Computed values

| crystal | symmetry | system | functional | remark | result | lab value |
|---|---|---|---|---|---|---|
| monoclinic In₃PAsSb | Cm, #8 | - | r2SCAN | - | density 5.355 g/cm³; mean distance to the nearest neighbour 2.622 Å; lattice constant a 14.51 Å; lattice constant b 4.373 Å; lattice constant c 6.182 Å; β of the conventional cell 115.2 ° | - |
| rhombohedral CdSrAsI | R3̄m, #166 | under biaxial strain of +2% in the (0001) plane | PET-OMat-S+D3(BJ) (machine-learned potential) | - | volume 32.7 Å³ per atom | - |
| rhombohedral Mg₅Se₂Te₃ | R3m, #160 | - | PET-MAD-S 1.6 (machine-learned potential) | - | shear modulus (Hill average) 15.18 GPa; Young's modulus (Hill average) 40.37 GPa; elastic constant C11 63.99 GPa; elastic constant C12 28.95 GPa; elastic constant C13 25.02 GPa; elastic constant C33 69.71 GPa | - |
| Ba3Ti2O7 | Fmm2 | -2.25% uniaxial strain along [010] | PBEsol | - | calculated band gap 2.32 eV | - |
| orthorhombic Al₄NiCuIr₂ | C222, #21 | - | LDA | - | density of states within about 0.2 eV of the Fermi level 0.338 states/eV per atom | - |
| orthorhombic Al₆Ga₃ZrHf₂ | Fmmm, #69 | - | vdW-DF | - | density of states within about 0.4 eV of the Fermi level 0.335 states/eV per atom | - |
| orthorhombic NiPtIr₂ | Pmmm, #47 | - | SG4 | - | calculated band gap 0.00 eV | - |
| tetragonal Lu₂Ba₃O₇ | I4/mmm, #139 | - | HSE06 | - | density of states within about 0.4 eV of the Fermi level 0.677 states/eV per atom | - |
| tetragonal LaNa₂Ba | P4/mmm, #123 | - | MS1 | - | energy of formation 0.21 eV per atom | - |
| monoclinic GaNaK₂I₄ | P2/m, #10 | - | vdW-DF3-opt1 | - | energy of formation -1.43 eV per atom | - |
| tetragonal In₂Ba₃O₆ | I4/mmm, #139 | - | r2SCAN0 | - | calculated smallest direct gap 3.820 eV | - |
| hexagonal Zr₂SrBaO₆ | P6̄m2, #187 | - | r2SCAN | - | volume 15.2 Å³ per atom | - |
| cubic InZrLiCa | F4̄3m, #216 | - | optB88-vdW | - | density of states within about 0.2 eV of the Fermi level 0.823 states/eV per atom; mean Fermi velocity 2.243 10⁵ m/s; shear modulus (Hill average) 29.18 GPa; Young's modulus (Hill average) 73.21 GPa; elastic constant C11 73.11 GPa; elastic constant C12 38.02 GPa | - |
| NbVO5 | Pmn21 | +2.4% biaxial strain in the (001) plane | r2SCAN | - | calculated smallest direct gap 2.429 eV | - |
| tetragonal AlCoCaSi₂ | I4̄m2, #119 | - | r2SCAN | - | volume 16.2 Å³ per atom | - |
| MoRu3 | P63/mmc | - | HSE06 | - | volume 13.7 Å³ per atom | - |
| tetragonal SnBa₃O₄ | I4/mmm, #139 | - | GAM | - | energy of formation -1.71 eV per atom | - |
| rhombohedral InScS₃ | R3c, #161 | - | PBEsol | - | energy of formation -1.25 eV per atom | - |
| tetragonal yttrium orthoniobate | - | under biaxial strain of +0.8% in the (001) plane | PBE0 | - | calculated smallest direct gap 6.361 eV | unstrained YNbO4 (C2/c): optical gap 4.3 eV (luminescence excitation spectrum) |
| tetragonal HgNiYGe₂ | I4̄m2, #119 | under biaxial strain of +1.5% in the (001) plane | r2SCAN | - | density of states within about 0.2 eV of the Fermi level 0.259 states/eV per atom; energy relative to the unstrained cell 3.507 meV/atom; mean in-plane stress, positive in tension 1.847 GPa | - |
| triclinic Ag₄KCs₃O₄ | P1, #1 | - | SevenNet-l3i5 (machine-learned potential) | - | volume 29.9 Å³ per atom | - |
| NaSnAs | P63mc | - | TM | - | calculated band gap 0.27 eV | band gap 0.65 eV (powder, diffuse reflectance) |
| cubic MoCs₂Br₆ | Fm3̄m, #225 | - | PBEsol | - | density of states within about 0.2 eV of the Fermi level 0.654 states/eV per atom; spin polarisation near the Fermi level 100 %; largest spin moment on one atom 1.637 μB | - |
| trigonal Ga₃AlN₂As₂ | P3m1, #156 | - | PET-MAD-S 1.6 (machine-learned potential) | without LO-TO splitting | top optical phonon 647 cm⁻¹ | - |
| rhombohedral BiAgO₂ | R3̄m, #166 | - | r2SCAN | - | volume 18.4 Å³ per atom | - |
| tetragonal ZnNi₂V | P4/mmm, #123 | - | PET-OMat-S (machine-learned potential) | - | elastic constant C44 107.9 GPa; Poisson's ratio (Hill average) 0.305; longitudinal speed of sound in a polycrystal 5.762 km/s; transverse speed of sound in a polycrystal 3.054 km/s; elastic Debye temperature 444.4 K | - |
| monoclinic Au₂Ca₄SbP | P2/m, #10 | in the unit cell of Ca₄Au₂AsP | PBEsol | without LO-TO splitting | top optical phonon 264 cm⁻¹ | - |
| trigonal Ta₃Hf₂N₄ | P3̄m1, #164 | - | PBEsol | - | bulk modulus 301 GPa | - |
| HfGeO4 | I-4m2 | - | PBEsol | - | calculated band gap 2.99 eV | - |
| orthorhombic ZrCd₂O₄ | Imma, #74 | in the unit cell of Mg₂ZrO₄ | vdW-DF | - | calculated smallest direct gap 2.479 eV | - |
| orthorhombic Al₄PAs₂Sb | Pmm2, #25 | - | PBEsol | without LO-TO splitting | top optical phonon 412 cm⁻¹ | - |
| rhombohedral RuNa₂Br₆ | R3̄, #148 | - | LDA | doubtful: it includes the strain energy of another functional's geometry | energy of formation -1.08 eV per atom | - |